First-principles data

When BaSr3Cl4Br4 in I4mm is calculated with SG4, the computed min. direct gap is 4.327 eV.
In experiments on SiO2 (P42/mnm), the optical gap is 8.75 eV (single crystal, 290 K, optical absorption threshold). When SiO2 in Ibam is calculated with r2SCAN-L, the computed min. direct gap is 6.249 eV.
When rhombohedral Mg3Zn2Se2Te3 in R3m, No. 160 (+3% (10-10) biaxial strain) is calculated with hybrid DFT (HSE06), the computed min. direct gap is 1.601 eV.
When rhombohedral ZrSn3S5Se3 in R3m, No. 160 is calculated with HSE12s, the computed min. direct gap is 1.075 eV.
When CdZn4O5 in I-4m2 is calculated with r2SCAN0, the computed min. direct gap is 2.899 eV.
When HgHfCl6 in R-3 (+4.5% uniaxial strain along [0001]) is calculated with DFT (r2SCAN), the computed min. direct gap is 2.490 eV.
When rhombohedral P2Te2S in R-3m, No. 166 is calculated with HSE06+D3(BJ) (remark: doubtful), the computed min. direct gap is 0.939 eV.
When SrTiSi2O7 in Cmcm (+1.5% uniaxial strain along [001]) is calculated with evGW0@r2SCAN, the computed min. direct gap is 7.665 eV.
When n = 3 Ruddlesden–Popper Sr4Ti3O10 (+1.6% (110) biaxial strain) is calculated with revM06, the computed min. direct gap is 5.645 eV.
When tetragonal CaMg2NP in P4/mmm, No. 123 is calculated with mTASK, the computed min. direct gap is 1.718 eV.
When CsRbLi2S2 in P4mm is calculated with HSE12, the computed min. direct gap is 4.114 eV.
When monoclinic magnesium cadmium sulfide (MgCd5S6) in Cm, No. 8 (-3.6% biaxial strain parallel to (010), zero out-of-plane strain) is calculated with DD-RSH-CAM, the computed min. direct gap is 3.188 eV.
We ran vdW-DF-cx on tetragonal indium aluminum nitride (InAl2N3) in I-4m2, No. 119 (-0.5% (001) biaxial strain) and found that its computed min. direct gap is 1.898 eV.
We ran hybrid DFT (HSE06) on Na3SeF in Pm-3m and found that its computed min. direct gap is 3.376 eV.
When rhombohedral AuGeAs in R3m, No. 160 is calculated with r2SCAN0, the computed min. direct gap is 2.770 eV.
We ran hybrid DFT (HSE06) on trigonal magnesium zinc telluride (MgZn2Te3) in P3m1, No. 156 (lattice fixed to that of MgCd2Te3) and found that its computed min. direct gap is 1.679 eV.
Experimentally, Bi2O3 (β, tetragonal, P-421c) has a band gap of 2.58 eV. We ran r2SCANh+SOC on HP-Bi2O3 in P31c and found that its computed min. direct gap is 2.687 eV.
We ran HISS on tetragonal silver thallium selenide (AgTlSe2) in I-42d, No. 122 (lattice fixed to that of AgInSe2) and found that its computed min. direct gap is 0.311 eV.
We ran SCAN0 on cubic intermetallic LiScAuIn in F-43m, No. 216 and found that its computed min. direct gap is 2.104 eV.
We ran r2SCAN+D3(BJ)-ATM on trigonal BaMgAu2V2O8 in P-3, No. 147 and found that its computed min. direct gap is 2.486 eV.
When orthorhombic intermetallic Rb2LiBi in Cmcm, No. 63 is calculated with DD-PBE0, the computed min. direct gap is 1.193 eV.
We ran hybrid DFT (HSE06) on monoclinic silver tin fluoride (Ag3SnF7) in Cm, No. 8 and found that its computed min. direct gap is 2.641 eV.
We ran r2SCANh on tetragonal Al3PSb2 in I-4m2, No. 119 and found that its computed min. direct gap is 1.633 eV.
When cubic cesium rubidium oxide (CsRbO) in F-43m, No. 216 is calculated with hybrid DFT (HSE06), the computed min. direct gap is 3.425 eV, the harmonic average of the effective mass of holes over crystal directions is 2.645 m_0, the stiffness matrix element C11 is 65.17 GPa, the stiffness matrix element C12 is 9.28 GPa and the stiffness matrix element C44 is -0.50 GPa.